{"compound": "cubic Co5CuSe8", "space_group": "F-43m, cubic", "method": "DFT (PBE)", "electronic density of states near the Fermi level (within about 0.4 eV) [states/eV per atom]": 0.555}
{"compound": "monoclinic VNaO2", "space_group": "C2/m, monoclinic", "system": "+2.4% biaxial strain in (100), no Poisson relaxation", "experimental value": "unstrained VNaO2 (C2/m): ordered moment = 0.98 μB (powder, for V)", "method": "DFT (PBEsol)", "electronic density of states near the Fermi level (within about 0.4 eV) [states/eV per atom]": 0.601, "maximum site-projected spin moment [μB]": 1.519, "strain energy E_s [meV/atom]": 10.51, "mean biaxial stress (tension positive) [GPa]": 6.943}
{"compound": "Ga3Al3NAs5", "space_group": "Pm", "system": "+1.2% uniaxial strain along [001]", "method": "DFT (PBEsol)", "electronic density of states near the Fermi level (within about 0.4 eV) [states/eV per atom]": 0.038, "strain energy E_s [meV/atom]": 1.093, "uniaxial stress σ (positive in tension) [GPa]": 1.430}
{"compound": "MnP-type NiSi", "method": "WC", "electronic density of states near the Fermi level (within about 0.4 eV) [states/eV per atom]": 0.275}
{"compound": "Ti2SSe3", "space_group": "P3m1", "method": "rev-vdW-DF2", "electronic density of states near the Fermi level (within about 0.4 eV) [states/eV per atom]": 0.377}
{"compound": "ZrTi3Si8", "space_group": "Amm2", "system": "+1.5% uniaxial strain along [100]", "method": "SCAN", "remark": "doubtful: the average over energy may be far from the value at the Fermi level itself, and can even change the other way", "electronic density of states near the Fermi level (within about 0.4 eV) [states/eV per atom]": 0.264}
{"compound": "orthorhombic TiZr2NbSi8", "space_group": "Amm2, orthorhombic", "method": "DFT (PBEsol)", "electronic density of states near the Fermi level (within about 0.4 eV) [states/eV per atom]": 0.371}
{"compound": "monoclinic Ta3CN2", "space_group": "C2/m, monoclinic", "system": "uniaxial strain ∥ [100]: -1%", "method": "optB88-vdW", "electronic density of states near the Fermi level (within about 0.4 eV) [states/eV per atom]": 0.363}
{"compound": "MgCdNi4O8", "space_group": "F-43m", "method": "DFT (PBE)", "electronic density of states near the Fermi level (within about 0.4 eV) [states/eV per atom]": 0.496, "spin polarisation of the electronic states near the Fermi level [%]": 83.47, "maximum site-projected spin moment [μB]": 0.752}
{"compound": "orthorhombic ordered TiGe0.5Si1.5", "space_group": "Aem2, orthorhombic", "system": "cell parameters taken from W2GeSi3", "method": "r2SCAN meta-GGA", "electronic density of states near the Fermi level (within about 0.4 eV) [states/eV per atom]": 0.707}
{"compound": "orthorhombic VTaSe5", "space_group": "Pmc21, orthorhombic", "method": "DFT (PBEsol)", "electronic density of states near the Fermi level (within about 0.4 eV) [states/eV per atom]": 0.523, "spin polarisation of the electronic states near the Fermi level [%]": 28.80, "maximum site-projected spin moment [μB]": 1.037}
{"compound": "hexagonal Sn6Mn6Mg", "space_group": "P6/mmm, hexagonal", "system": "AFM, alternating (10-11) planes", "experimental value": "Sn6Mn6Mg (P6/mmm): ordered moment = 2.32 μB (powder, for Mn, 2 K, neutron diffraction)", "method": "DFT (PBE)", "electronic density of states near the Fermi level (within about 0.4 eV) [states/eV per atom]": 0.741, "maximum site-projected spin moment [μB]": 2.642}
{"compound": "monoclinic Cr5TaN6", "space_group": "Cm, monoclinic", "system": "ISPIN = 1", "method": "DFT-LDA", "electronic density of states near the Fermi level (within about 0.4 eV) [states/eV per atom]": 0.665}
{"compound": "TaNbN2", "space_group": "Cm", "system": "-1% biaxial strain in the (010) plane", "method": "r2SCAN meta-GGA", "electronic density of states near the Fermi level (within about 0.4 eV) [states/eV per atom]": 0.489, "strain energy E_s [meV/atom]": 2.530, "mean biaxial stress (tension positive) [GPa]": -2.877}
{"compound": "rhombohedral ZrHfAl4C5", "space_group": "R3m, rhombohedral", "system": "(0001) in-plane biaxial strain of +1.2%", "method": "DFT (PBEsol)", "electronic density of states near the Fermi level (within about 0.4 eV) [states/eV per atom]": 0.158, "strain energy E_s [meV/atom]": 4.909, "mean biaxial stress (tension positive) [GPa]": 5.472}
{"compound": "HfTa4W2C7", "space_group": "R3m", "system": "-1.5% biaxial strain in the (0001) plane", "method": "r2SCAN meta-GGA", "electronic density of states near the Fermi level (within about 0.4 eV) [states/eV per atom]": 0.314, "strain energy E_s [meV/atom]": 9.257, "mean biaxial stress (tension positive) [GPa]": -9.318}
{"compound": "MoFe2Al", "space_group": "I4/mmm", "system": "-1.5% biaxial strain in the (001) plane", "method": "DFT (PBE)", "electronic density of states near the Fermi level (within about 0.4 eV) [states/eV per atom]": 0.697, "maximum site-projected spin moment [μB]": 1.143, "strain energy E_s [meV/atom]": 6.625, "mean biaxial stress (tension positive) [GPa]": -5.228}
{"compound": "W2NbCrN4", "space_group": "P3m1", "system": "+1% biaxial strain in the (0001) plane", "method": "r2SCAN+SOC", "electronic density of states near the Fermi level (within about 0.4 eV) [states/eV per atom]": 0.484}
{"compound": "cubic AgNaO", "space_group": "P-43m, cubic", "method": "PBE+D3(BJ)", "electronic density of states near the Fermi level (within about 0.4 eV) [states/eV per atom]": 0.125}
{"compound": "WO2", "space_group": "P21/c", "method": "DFT (PBE)", "electronic density of states near the Fermi level (within about 0.4 eV) [states/eV per atom]": 0.237}
{"compound": "orthorhombic Pd2Mn", "space_group": "Pnma, orthorhombic", "system": "+2% biaxial strain in (001), no Poisson relaxation", "experimental value": "unstrained Pd2Mn (orthorhombic, Pnma): ordered moment = 4 μB (powder, for Mn, sample with 32 at% Mn, neutron diffraction)", "method": "DFT (PBEsol)", "electronic density of states near the Fermi level (within about 0.4 eV) [states/eV per atom]": 0.530, "maximum site-projected spin moment [μB]": 3.827, "strain energy E_s [meV/atom]": 12.73, "mean biaxial stress (tension positive) [GPa]": 6.842}
{"compound": "trigonal Mo5TaN6", "space_group": "P3m1, trigonal", "method": "SCAN", "electronic density of states near the Fermi level (within about 0.4 eV) [states/eV per atom]": 0.679}
{"compound": "Sb", "space_group": "P4/mmm", "method": "r2SCAN meta-GGA", "remark": "doubtful", "electronic density of states near the Fermi level (within about 0.4 eV) [states/eV per atom]": 0.536, "total energy with respect to the Pm-3m structure [meV/atom]": -8.52}
{"compound": "hexagonal Laves phase Fe2Hf", "system": "at 5 GPa", "method": "RPBE", "electronic density of states near the Fermi level (within about 0.4 eV) [states/eV per atom]": 0.772, "spin polarisation of the electronic states near the Fermi level [%]": -6.04, "maximum site-projected spin moment [μB]": 1.823}
{"compound": "Ga5BN3P3", "space_group": "Cm", "method": "DFT (PBEsol)", "electronic density of states near the Fermi level (within about 0.4 eV) [states/eV per atom]": 0.058}
{"compound": "W2V2S7Se", "space_group": "Pm", "method": "rev-vdW-DF2", "electronic density of states near the Fermi level (within about 0.4 eV) [states/eV per atom]": 0.453}
{"compound": "TiSn3S4Se4", "space_group": "C2/m", "system": "+1.2% uniaxial strain along [001]", "method": "DFT (PBEsol)", "electronic density of states near the Fermi level (within about 0.4 eV) [states/eV per atom]": 0.313, "strain energy E_s [meV/atom]": 0.516, "uniaxial stress σ (positive in tension) [GPa]": 0.782}
{"compound": "trigonal VTaN2", "space_group": "P3m1, trigonal", "system": "-3% strain along [0001], no Poisson relaxation", "method": "r2SCAN meta-GGA", "electronic density of states near the Fermi level (within about 0.4 eV) [states/eV per atom]": 0.518, "uniaxial stress σ (positive in tension) [GPa]": -21.00}
{"compound": "trigonal VNb3Se4Te4", "space_group": "P3m1, trigonal", "system": "(10-10) in-plane biaxial strain of +1%", "method": "PBE+D3(BJ)", "remark": "doubtful", "electronic density of states near the Fermi level (within about 0.4 eV) [states/eV per atom]": 0.716, "spin polarisation of the electronic states near the Fermi level [%]": -3.48}
{"compound": "orthorhombic RuMn3La4Si4", "space_group": "Pmm2, orthorhombic", "method": "DFT (PBE)", "electronic density of states near the Fermi level (within about 0.4 eV) [states/eV per atom]": 0.809, "spin polarisation of the electronic states near the Fermi level [%]": -41.88, "maximum site-projected spin moment [μB]": 1.971}
{"compound": "monoclinic ordered W0.5Mo0.5Te2", "space_group": "P21/m, monoclinic", "system": "(001) in-plane biaxial strain of -2.4%", "method": "rVV10", "electronic density of states near the Fermi level (within about 0.4 eV) [states/eV per atom]": 0.296, "mean biaxial stress (tension positive) [GPa]": -3.700}
{"compound": "trigonal Hf6CN5", "space_group": "P-3m1, trigonal", "system": "uniaxial strain ∥ [1-100]: -1%", "method": "DFT-LDA", "electronic density of states near the Fermi level (within about 0.4 eV) [states/eV per atom]": 0.275}